crystal & symmetry & system & theory & remark & result & experimental value \\
\hline
SrZn2AlGe & No. 5 & - & vdW-DF-cx & - & average DOS within approximately ±0.4 eV of the Fermi level 0.226 states/eV per atom & - \\
(100) Mn4RhCo3 surface & No. 139 & slab thickness = 6.1 Å & r²SCAN & - & specific surface energy 2.22 J/m² & - \\
Li2RuBr6 & P-31m & - & rVV10 & without LO-TO splitting & ω_max(Γ) 272 cm^-1 & - \\
MgFe3C & No. 221 & - & r²SCAN & - & average DOS within approximately ±0.4 eV of the Fermi level 0.810 states/eV per atom; spin polarisation in the vicinity of the Fermi level -59.17 %; highest spin moment of any atom 2.506 Bohr magnetons & - \\
CsCl-type RhAl & - & Li on the Al site, site fraction 1/16 & r2SCAN+rVV10 & - & average DOS within approximately ±0.4 eV of the Fermi level 0.176 states/eV per atom & - \\
chalcopyrite CdGeP2 & I-42d & - & r²SCAN & - & Voigt–Reuss–Hill shear modulus 39.22 GPa; Young's modulus (Voigt–Reuss–Hill average) 100.1 GPa; c11 113.4 GPa; c12 53.95 GPa; c13 58.58 GPa; c33 100.6 GPa & - \\
rutile NiF2 & - & Sb on the Ni site, site fraction 1/8 & N12 & doubtful: the moment doesn't fit the electron count, so bands are partly filled on this k-mesh & net magnetic moment of the simulation cell (spin only) 1.616 Bohr magnetons; highest spin moment of any atom 1.530 Bohr magnetons & - \\
(010) TiMo surface & No. 59 & slab thickness = 8.9 Å & LDA & doubtful: it includes the strain energy of another functional's geometry & specific surface energy 2.53 J/m² & - \\
Mo2As3 & No. 12 & - & MS-PBEl & doubtful: it includes the strain energy of another functional's geometry & formation energy per atom -0.29 eV/atom & - \\
PbAt2 & P63mc & sheet, 4 layers & r2SCAN+rVV10 & - & cleaving energy 0.23 J/m² & - \\
D022 TaAl3 & - & Be on the Al site (site 1 of 2), site fraction 1/27 & r2SCAN+SOC & doubtful: it includes the strain energy of another functional's geometry & energy of substitution 0.53 eV & - \\
delafossite AgInO2 & R-3m & - & DD-PBE0 & - & calculated max. energy gap near EF 1.877 eV; calculated occupied-unoccupied gap 1.877 eV & band gap = 1.9 eV (α, delafossite) \\
TaNiGa & P-6m2 & (11-20) surface, 8.2 Å film & optPBE-vdW & - & average DOS within approximately ±0.2 eV of the Fermi level 0.917 states/eV per atom & - \\
Al2SnI2Br4 & No. 1 & - & r2SCAN+D3(BJ) & - & formation energy per atom -1.05 eV/atom & - \\
Co4IrPtPd2Si4 & I-42m & - & MACE-MPA-0 (machine-learned potential) & - & formation energy per atom -0.42 eV/atom & - \\
Ti7PtC5 & No. 166 & pair in the middle configuration & r2SCAN+SOC & - & average DOS within approximately ±0.4 eV of the Fermi level 0.493 states/eV per atom & - \\
ZnGa4Al5 & No. 10 & - & HSE & doubtful: it includes the strain energy of another functional's geometry & formation energy per atom 0.06 eV/atom & - \\
Hf2Ta3V2C7 & No. 160 & P on the C site (site 3 of 7), with 14.3% phosphorus & optB88-vdW & - & average DOS within approximately ±0.4 eV of the Fermi level 0.467 states/eV per atom & - \\
CuGeO3 & No. 12 & - & HSE06+D3 & not the ground state & cell volume per atom 11.6 Å³/atom & CuGeO3 (Pmma): volume = 11.95 Å³/atom (diffraction) \\
Ge6S3Se2Te & Cm & - & MACE-MPA-0 (machine-learned potential) & - & formation energy per atom -0.20 eV/atom & - \\
ordered BiOBr0.5I0.5 & No. 99 & freestanding sheet, 2-layer slab & HSE06+D3(BJ) & doubtful & ionization potential (IP) 7.12 eV & - \\
AgCu & No. 166 & Cd on the Ag site (site 3 of 3), with 20% cadmium & HSE & - & average DOS within approximately ±0.4 eV of the Fermi level 0.230 states/eV per atom & - \\
(110) Sr4Mg3Ag surface & No. 123 & slab thickness = 8.6 Å & GGA-PBEsol & - & average DOS within approximately ±0.2 eV of the Fermi level 1.001 states/eV per atom & - \\
(001) RbBeF3 surface & No. 19 & slab thickness = 12.5 Å & r2SCAN+D3(BJ) & - & ionization potential (IP) 7.83 eV & - \\
TiPd3Zn4 & No. 123 & - & BEEF-vdW & - & average DOS within approximately ±0.4 eV of the Fermi level 0.544 states/eV per atom & - \\
Y2CuGeBi & P63/mmc & neutral Y vacancy, 30-atom cell, from the pure elements & HSE & doubtful: it includes the strain energy of another functional's geometry & formation enthalpy 4.53 eV & - \\
SrAlO3 & No. 221 & - & r2SCAN-L & - & average DOS within approximately ±0.4 eV of the Fermi level 0.735 states/eV per atom & - \\
Ti2VMo2 & R-3m & - & MACE-MPA-0 (machine-learned potential) & - & c44 50.87 GPa; polycrystalline Poisson's ratio ν (Hill average) 0.378; longitudinal wave speed cL in a polycrystal 5.447 km/s; aggregate shear-wave velocity VS 2.409 km/s; elastic Debye temperature θD 324.1 K & - \\
KRb2Ag3O6 & No. 10 & - & GGA-PBEsol & - & calculated energy gap 0.69 eV & - \\
Ti2WCo3Ge3 & Amm2 & - & GGA-PBEsol & - & compression modulus 209 GPa & - \\
Mn3Ga2Al2 & C2/m & (100) surface, 12.1 Å film & r²SCAN & - & specific surface energy 1.53 J/m² & - \\
TaW2CrN4 & No. 1 & neutral W vacancy (site 1 of 2), 32 atoms per supercell, pure elements as reference & mBEEF & doubtful: it includes the strain energy of another functional's geometry & formation enthalpy 0.29 eV & - \\